{"formula": "tetragonal B2NP", "sg": "#115", "case": "Pm atomic arrangement with 67% mixed pairs", "xc": "GFN1-xTB (tight binding)", "ΔE relative to the R3m configuration [meV per atom]": -57.34}
{"formula": "rutile SnO2", "case": "at 12 GPa", "xc": "GGA-PBE", "remark": "without LO-TO splitting", "highest phonon wavenumber at q = 0 (without LO–TO splitting) [cm⁻¹]": 778, "experiment": "SnO2 (rutile, P42/mnm) at ambient pressure: highest zone-centre phonon = 779.5 cm⁻¹ (powder, 80 K, Raman spectroscopy)"}
{"formula": "monoclinic CoMnV2O7", "sg": "#5", "case": "uniaxial [010] strain of +3%", "xc": "GGA-PBEsol", "maximum first-shell bond length around oxygen [Å]": 2.206, "mean transverse strain ε_trans [%]": -0.931}
{"formula": "monoclinic ZrI4", "sg": "#13", "xc": "r²SCAN+D3(BJ)", "mean distance between the I site and its first-shell neighbors [Å]": 2.880}
{"formula": "rhombohedral ordered Sc0.5Ga0.5N", "sg": "#166", "xc": "GGA-PBEsol", "cell volume per atom [Å^3/atom]": 10.3}
{"formula": "trigonal GaAl2P3", "sg": "#156", "xc": "MACE-MPA-0 (machine-learned potential)", "ΔE_f [eV per atom]": -0.56}
{"formula": "monoclinic ordered NiGe0.125Si0.875", "sg": "#6", "case": "-2% isotropic strain within the (100) plane", "xc": "GGA-PBEsol", "average DOS within approximately ±0.4 eV of the Fermi level [states/eV per atom]": 0.299, "energy difference ΔE with respect to the unstrained lattice [meV per atom]": 10.03, "average in-plane normal stress (+ tensile, − compressive) [GPa]": -6.673}
{"formula": "MnNbSi2", "sg": "P21", "case": "-0.8% uniaxial strain along [010]", "xc": "GGA-PBEsol", "calculated band gap [eV]": 0.00}
{"formula": "GaInN2", "sg": "P4/mmm", "xc": "PET-MAD-S 1.6 (machine-learned potential)", "cell volume per atom [Å^3/atom]": 11.1}
{"formula": "orthorhombic TaW2MoS8", "sg": "#25", "xc": "rev-vdW-DF2", "ΔE_f [eV per atom]": -1.04}
{"formula": "IrWS", "sg": "Pmn21", "xc": "BLYP", "average DOS within approximately ±0.2 eV of the Fermi level [states/eV per atom]": 0.965}
{"formula": "orthorhombic Cu3TaAs2I2", "sg": "#35", "case": "+0.75% isotropic strain within the (010) plane", "xc": "PW91", "electron effective mass m* [m_0]": 1.28}